Calculated properties

r2SCANh predicts that Al2SrO4 (space group P21, no. 4) (with r2SCAN cell and atomic positions) has a theoretical bandgap energy of 5.76 eV. In experiments on it, the band gap is 6.5 eV.
LAK predicts that Sr4V2O21Se6 (space group Fdd2, no. 43) has a theoretical minimum direct band gap of 3.02 eV. Experiment gives Sr4V2O21Se6 (Fdd2) a band gap of 2.66 eV (powder, UV-vis diffuse reflectance).